HSE06 (with r2SCAN's spin-orbit coupling added) gives Ca4AsCl5 in #164 (gap: HSE06, wavelength: 589, thickness: 500) a calculated E_gap with SO coupling of 3.03 eV and a calculated lowest direct gap minus fundamental gap (SOC included) of 0.00 eV.

derived from HSE06 and from r2SCAN's bands fitted to HSE06's (with spin-orbit coupling) gives chrysoberyl (beryllium aluminium oxide) (temperature: 300, bands: hse06, carriers: holes, doping: 19) a calculated E_gap with SO coupling of 8.33 eV. When BeAl2O4 (Pnma) is measured, the band gap is 9.0 eV (single crystal, 300 K, estimate from VUV reflection and luminescence excitation spectra).

derived from HSE06 and from r2SCAN's bands fitted to HSE06's (with spin-orbit coupling) predicts that CuBe2BS4 in I-42m (temperature: 300, bands: hse06, carriers: holes, doping: 19) has a calculated E_gap with SO coupling of 3.35 eV.

derived from HSE06 and from r2SCAN's bands fitted to HSE06's (with spin-orbit coupling) gives BeO in Pbca (temperature: 300, bands: hse06, carriers: holes, doping: 19) a calculated E_gap with SO coupling of 9.19 eV. When BeO (P63mc) is measured, the band gap is 10.6 eV.

derived from HSE06 and from r2SCAN's bands fitted to HSE06's (with spin-orbit coupling) gives palladous chloride (PdCl2) in #12 (temperature: 300, bands: hse06, carriers: holes, doping: 19) a calculated E_gap with SO coupling of 2.21 eV.

G₀W₀@r2SCAN (with r2SCAN's spin-orbit coupling added) predicts that MgTeCl6 in #146 (gap: G0W0, wavelength: 230, thickness: 500) has a calculated E_gap with SO coupling of 4.63 eV and a calculated lowest direct gap minus fundamental gap (SOC included) of 0.03 eV.

derived from HSE06 and from r2SCAN's bands fitted to HSE06's (with spin-orbit coupling) predicts that KNbN2 in #122 (temperature: 300, bands: hse06, carriers: holes, doping: 19) has a calculated E_gap with SO coupling of 3.18 eV.

r2SCAN's bands with HSE06's correction to the gap (with spin-orbit coupling) gives pyrite-type magnesium ditelluride a calculated E_gap with SO coupling of 1.75 eV.